{"compound": "iridium dioxide", "space_group": "P42/mnm", "method": "DFT-LDA", "density of states within about 0.2 eV of the Fermi level [states/eV per atom]": 0.449}
{"compound": "rutile ruthenium oxide", "system": "under biaxial strain of +2% in the (001) plane", "method": "DFT (PBEsol)", "density of states within about 0.2 eV of the Fermi level [states/eV per atom]": 0.657, "Drude plasma energy (mean over directions) [eV]": 3.612, "Drude plasma energy (in the basal plane) [eV]": 3.626, "Drude plasma energy (along c) [eV]": 3.584, "resistivity times mean free path, ρλ (mean over directions) [10⁻¹⁶ Ω m²]": 11.40, "resistivity times mean free path, ρλ (in the basal plane) [10⁻¹⁶ Ω m²]": 11.55, "experimental value": "unstrained RuO2 (P42/mnm): plasma energy 5.22 eV (Drude term of Drude-Lorentz fit, bulk), plasma energy 3.16 eV (in the basal plane, reflectivity)"}
{"compound": "gallium-I", "system": "+5.4% shear, axes [010] and [001]", "method": "DFT (PBE)", "density of states within about 0.2 eV of the Fermi level [states/eV per atom]": 0.228, "mean Fermi velocity [10⁵ m/s]": 7.397, "energy relative to the unstrained cell [meV/atom]": 6.121, "shear stress [GPa]": 1.790}
{"compound": "YNi2Si2", "space_group": "I4/mmm", "method": "DFT-LDA", "density of states within about 0.2 eV of the Fermi level [states/eV per atom]": 0.600}
{"compound": "Sc2Si", "space_group": "P63/mmc", "method": "DFT (PBEsol)", "density of states within about 0.2 eV of the Fermi level [states/eV per atom]": 1.261, "Drude plasma energy (mean over directions) [eV]": 3.555, "Drude plasma energy (in the basal plane) [eV]": 2.600, "Drude plasma energy (along c) [eV]": 4.939, "resistivity times mean free path, ρλ (mean over directions) [10⁻¹⁶ Ω m²]": 10.45, "resistivity times mean free path, ρλ (in the basal plane) [10⁻¹⁶ Ω m²]": 18.38}
{"compound": "nickel monoaluminide", "space_group": "R-3m", "method": "DFT (PBEsol)", "density of states within about 0.2 eV of the Fermi level [states/eV per atom]": 0.396, "mean Fermi velocity [10⁵ m/s]": 6.357, "Drude plasma energy (mean over directions) [eV]": 6.342, "Drude plasma energy (in the basal plane) [eV]": 5.430, "Drude plasma energy (along c) [eV]": 7.855, "resistivity times mean free path, ρλ (mean over directions) [10⁻¹⁶ Ω m²]": 9.142}
{"compound": "SrPd2Si2", "space_group": "I4/mmm", "system": "on the lattice of SrAg2Si2", "method": "DFT (PBEsol)", "density of states within about 0.2 eV of the Fermi level [states/eV per atom]": 0.540}
{"compound": "A15 Mo3Al", "method": "AM05", "density of states within about 0.2 eV of the Fermi level [states/eV per atom]": 0.428}
{"compound": "HfWMoC2", "space_group": "R3m", "system": "on the lattice of TiWMoC2", "method": "DFT (PBEsol)", "density of states within about 0.2 eV of the Fermi level [states/eV per atom]": 0.618, "Drude plasma energy (mean over directions) [eV]": 4.711, "Drude plasma energy (in the basal plane) [eV]": 4.319, "Drude plasma energy (along c) [eV]": 5.411, "resistivity times mean free path, ρλ (mean over directions) [10⁻¹⁶ Ω m²]": 8.986, "resistivity times mean free path, ρλ (in the basal plane) [10⁻¹⁶ Ω m²]": 10.18}
{"compound": "MoAlN2", "space_group": "P3m1", "method": "DFT (PBEsol)", "density of states within about 0.2 eV of the Fermi level [states/eV per atom]": 0.738, "mean Fermi velocity [10⁵ m/s]": 2.359, "shear modulus (Hill average) [GPa]": 78.41, "Young's modulus (Hill average) [GPa]": 210.8, "elastic constant C11 [GPa]": 304.7, "elastic constant C12 [GPa]": 149.0}
{"compound": "WMoN", "space_group": "R3m", "method": "DFT (PBEsol)", "density of states within about 0.2 eV of the Fermi level [states/eV per atom]": 0.544, "mean Fermi velocity [10⁵ m/s]": 4.074, "Drude plasma energy (mean over directions) [eV]": 4.698, "Drude plasma energy (in the basal plane) [eV]": 5.012, "Drude plasma energy (along c) [eV]": 3.996, "resistivity times mean free path, ρλ (mean over directions) [10⁻¹⁶ Ω m²]": 10.29}
{"compound": "LaTe", "space_group": "Fm-3m", "system": "on the lattice of InTe", "method": "DFT (PBE)", "density of states within about 0.2 eV of the Fermi level [states/eV per atom]": 0.602, "mean Fermi velocity [10⁵ m/s]": 7.178}
{"compound": "L12 AuCu3", "system": "external pressure of 4 GPa", "method": "DFT (PBEsol)", "density of states within about 0.2 eV of the Fermi level [states/eV per atom]": 0.275, "shear modulus (Hill average) [GPa]": 62.24, "Young's modulus (Hill average) [GPa]": 168.7, "elastic constant C11 [GPa]": 242.5, "elastic constant C12 [GPa]": 170.8, "elastic constant C44 [GPa]": 90.05, "experimental value": "AuCu3 (L1_2, Pm-3m) at ambient pressure: C12 135 GPa (single crystal, 298 K); AuCu3 (Pm-3m) at ambient pressure: C44 66.3 GPa (single crystal); AuCu3 (fcc, Fm-3m) at ambient pressure: Young's modulus 114.74 GPa (polycrystal); AuCu3 (fcc, Pm-3m) at ambient pressure: C11 190.7 GPa (single crystal, ordered)"}
{"compound": "Ru2PtNi", "space_group": "P-6m2", "method": "WC", "remark": "doubtful: the average over energy may be far from the value at the Fermi level itself, and can even change the other way", "density of states within about 0.2 eV of the Fermi level [states/eV per atom]": 1.236}
{"compound": "NaGe2", "space_group": "P-3m1", "system": "lattice fixed to that of SrGe2", "method": "DFT (PBEsol)", "density of states within about 0.2 eV of the Fermi level [states/eV per atom]": 0.463, "mean Fermi velocity [10⁵ m/s]": 5.122}
{"compound": "WTiC", "space_group": "Cmmm", "system": "lattice fixed to that of HfTiC", "method": "DFT-LDA", "density of states within about 0.2 eV of the Fermi level [states/eV per atom]": 0.601}
{"compound": "MgCu2-type SrAl2", "space_group": "Fd-3m", "method": "DFT-LDA", "density of states within about 0.2 eV of the Fermi level [states/eV per atom]": 0.508}
{"compound": "cubic Laves phase ZrMo2", "system": "external pressure of 10 GPa", "method": "DFT (r2SCAN)", "density of states within about 0.2 eV of the Fermi level [states/eV per atom]": 0.494, "Drude plasma energy (mean over directions) [eV]": 5.343, "resistivity times mean free path, ρλ (mean over directions) [10⁻¹⁶ Ω m²]": 11.33}
{"compound": "D022 NbPd3", "space_group": "I4/mmm", "method": "DFT (PBE)", "density of states within about 0.2 eV of the Fermi level [states/eV per atom]": 0.494, "mean Fermi velocity [10⁵ m/s]": 4.420}
{"compound": "HfTiNbN3", "space_group": "I4mm", "method": "DFT (r2SCAN)", "density of states within about 0.2 eV of the Fermi level [states/eV per atom]": 0.316, "Drude plasma energy (mean over directions) [eV]": 7.102, "Drude plasma energy (in the basal plane) [eV]": 8.599, "Drude plasma energy (along c) [eV]": 1.855, "resistivity times mean free path, ρλ (mean over directions) [10⁻¹⁶ Ω m²]": 8.140, "resistivity times mean free path, ρλ (in the basal plane) [10⁻¹⁶ Ω m²]": 5.599}
{"compound": "LuH2", "space_group": "Fm-3m", "system": "on the lattice of LaH2", "method": "DFT (PBE)", "density of states within about 0.2 eV of the Fermi level [states/eV per atom]": 0.255, "mean Fermi velocity [10⁵ m/s]": 6.163}
{"compound": "YB2C2", "space_group": "P4/mbm", "method": "DFT (PBEsol)", "density of states within about 0.2 eV of the Fermi level [states/eV per atom]": 0.176, "shear modulus (Hill average) [GPa]": 132.7, "Young's modulus (Hill average) [GPa]": 321.7, "elastic constant C11 [GPa]": 537.7, "elastic constant C12 [GPa]": 213.9, "elastic constant C13 [GPa]": 41.71, "experimental value": "shear modulus 87 GPa (polycrystal), Young's modulus 207 GPa (polycrystal)"}
{"compound": "B2 PdBe", "space_group": "Pm-3m", "method": "SCAN", "density of states within about 0.2 eV of the Fermi level [states/eV per atom]": 0.386, "mean Fermi velocity [10⁵ m/s]": 6.168}
{"compound": "ZnAl", "space_group": "Fd-3m", "method": "RPBE+SOC", "remark": "doubtful", "density of states within about 0.2 eV of the Fermi level [states/eV per atom]": 0.350}
{"compound": "hcp zinc", "space_group": "P63/mmc", "system": "under biaxial strain of +3% in the (11-20) plane", "method": "PW91", "density of states within about 0.2 eV of the Fermi level [states/eV per atom]": 0.217, "mean Fermi velocity [10⁵ m/s]": 13.54, "Drude plasma energy (mean over directions) [eV]": 9.060, "resistivity times mean free path, ρλ (mean over directions) [10⁻¹⁶ Ω m²]": 9.175, "experimental value": "unstrained Zn (P63/mmc): plasma energy 10 eV"}
{"compound": "HfZr2N3", "space_group": "P-3m1", "method": "WC", "density of states within about 0.2 eV of the Fermi level [states/eV per atom]": 0.297}
{"compound": "LiAu3", "space_group": "Pm-3m", "method": "DFT (PBEsol)", "density of states within about 0.2 eV of the Fermi level [states/eV per atom]": 0.311, "mean Fermi velocity [10⁵ m/s]": 7.340, "shear modulus (Hill average) [GPa]": 35.46, "Young's modulus (Hill average) [GPa]": 97.51, "elastic constant C11 [GPa]": 161.3, "elastic constant C12 [GPa]": 114.4}
{"compound": "vanadium", "space_group": "Im-3m", "method": "DFT (r2SCAN)", "density of states within about 0.2 eV of the Fermi level [states/eV per atom]": 1.663, "mean Fermi velocity [10⁵ m/s]": 4.139, "Drude plasma energy (mean over directions) [eV]": 8.192, "resistivity times mean free path, ρλ (mean over directions) [10⁻¹⁶ Ω m²]": 3.540, "experimental value": "plasma energy 5.16 eV (Drude fit by eye to infrared optical constants)"}
{"compound": "TaRuCo2", "space_group": "P4/mmm", "method": "DFT (PBEsol)", "density of states within about 0.2 eV of the Fermi level [states/eV per atom]": 1.012, "mean Fermi velocity [10⁵ m/s]": 3.288, "shear modulus (Hill average) [GPa]": 141.8, "Young's modulus (Hill average) [GPa]": 364.4, "elastic constant C11 [GPa]": 403.9, "elastic constant C12 [GPa]": 253.8}
{"compound": "WC-type niobium mononitride", "system": "under biaxial strain of -2% in the (11-20) plane", "method": "DFT (PBEsol)", "density of states within about 0.2 eV of the Fermi level [states/eV per atom]": 0.119, "Drude plasma energy (mean over directions) [eV]": 2.055, "resistivity times mean free path, ρλ (mean over directions) [10⁻¹⁶ Ω m²]": 46.00, "energy relative to the unstrained cell [meV/atom]": 20.69, "mean in-plane stress, positive in tension [GPa]": -15.33, "experimental value": "NbN (Fm-3m): plasma energy 9.15 eV (film, Drude-Lorentz fit to a published dielectric function)"}
{"compound": "Ti", "space_group": "Fm-3m", "system": "+0.8% biaxial strain in the (111) plane", "method": "DFT (PBEsol)", "density of states within about 0.2 eV of the Fermi level [states/eV per atom]": 1.670, "mean Fermi velocity [10⁵ m/s]": 3.508, "Drude plasma energy (mean over directions) [eV]": 5.953, "Drude plasma energy (in the basal plane) [eV]": 5.978, "Drude plasma energy (along c) [eV]": 5.901, "resistivity times mean free path, ρλ (mean over directions) [10⁻¹⁶ Ω m²]": 5.334, "experimental value": "unstrained Ti (P63/mmc): plasma energy 2.52 eV (Drude fit by eye to infrared optical constants)"}
{"compound": "AlPt", "space_group": "Pm-3m", "system": "lattice fixed to that of ScPt", "method": "revPBE", "density of states within about 0.2 eV of the Fermi level [states/eV per atom]": 0.412}